First-principles data

Task: estimate the DFT (PBEsol) result for tetragonal WO3 (P4/ncc) (+1.2% uniaxial strain along [100]).
Answer: strain-induced change in total energy 1.376 meV per atom and σ (uniaxial, tension positive) 2.682 GPa

Task: estimate the DFT (r2SCAN) result for cubic MoNi₇ (Fm-3m, No. 225) ((001) biaxial strain, ε = -4.5%).
Answer: volume per atom 10.7 Å³/atom

Task: estimate the DFT (r2SCAN) result for orthorhombic BaCaCdAs₂ (Cmc2₁, No. 36).
Answer: E_f -1.19 eV atom⁻¹

Task: estimate the DFT (PBEsol) result for orthorhombic Eu₂MgZnAl₆ (C222, No. 21) ((100) biaxial strain, ε = +1.5%).
Answer: longest center-to-vertex distance in the Zn coordination polyhedron 2.606 angstrom and out-of-plane strain normal to (100) -0.750 %

Task: estimate the DFT (r2SCAN) result for triclinic Li₄MnVAs₃O₁₂ (P1, No. 1).
Answer: elastic Debye temperature θD 459.8 K

Q: What does DFT (LDA) give for orthorhombic FeCoPtPd (Pmmm, No. 47) (with the lattice vectors of FeCoPtNi)?
A: The average DOS within approximately ±0.2 eV of the Fermi level is 0.718 states/eV per atom, the average vF is 3.667 10⁵ m/s, the spin polarisation in the vicinity of the Fermi level is -29.17 %, the maximum local spin moment is 2.729 μ_B, the magnetocrystalline anisotropy energy (positive for an easy axis) is 0.760 meV per atom and the uniaxial magnetocrystalline anisotropy constant Ku (positive for easy axis) is 10.21 MJ/m³.

Measurements on unstrained SrSnO3 (Pnma) find a volume of 13.13 Å³/atom (diffraction).
Task: estimate the DFT (PBEsol) result for cubic SrSnO3 (Pm-3m) (-1.5% biaxial strain in the (111) plane).
Answer: volume per atom 13.1 Å³/atom

Task: estimate the PET-MAD-S 1.6 (machine-learned potential) result for orthorhombic InGa₄P₂Bi₃ (Imm2, No. 44).
Answer: compression modulus 47 GPa

Task: estimate the MVS result for tetragonal Fr₂AsOF₅ (I4mm, No. 107) (remark: doubtful).
Answer: hole effective mass mh* harmonically averaged over directions 3.400 m_0

Q: What does DFT (PBEsol) give for orthorhombic MgSc₃O (Cmcm, No. 63)?
A: The volume per atom is 17.9 Å³/atom.

Task: estimate the HSE06+D3(BJ) result for monoclinic C₃₄H₂₄Se₂ (C2/c, No. 15).
Answer: calculated band-gap energy 1.25 eV

Task: estimate the DFT (PBEsol) result for rhombohedral MnHgTe₂ (R-3m, No. 166) (noncollinear tetrahedral spin configuration).
Answer: magnetic moment 0.00 μ_B/atom

Q: What does BLYP give for tetragonal Hf₄RuN₄ (I4/m, No. 87) (remark: doubtful: it includes the strain energy of another functional's geometry)?
A: The E_f is -1.42 eV atom⁻¹.

Q: What does DFT (r2SCAN) give for rhombohedral Na₄CdAs₂ (R-3m, No. 166)?
A: The calculated band-gap energy is 0.85 eV.

Q: What does DFT (r2SCAN) give for trigonal BaTiV₂O₈ (P-3m1, No. 164)?
A: The cell parameter a is 5.511 angstrom, the lattice constant c is 7.122 angstrom, the calculated density is 3.680 g cm⁻³ and the mean nearest-neighbour (NN) spacing is 1.813 angstrom.

Task: estimate the hybrid DFT (HSE06) result for orthorhombic Cd₄SeSPo₂ (Aem2, No. 39).
Answer: calculated band-gap energy 0.55 eV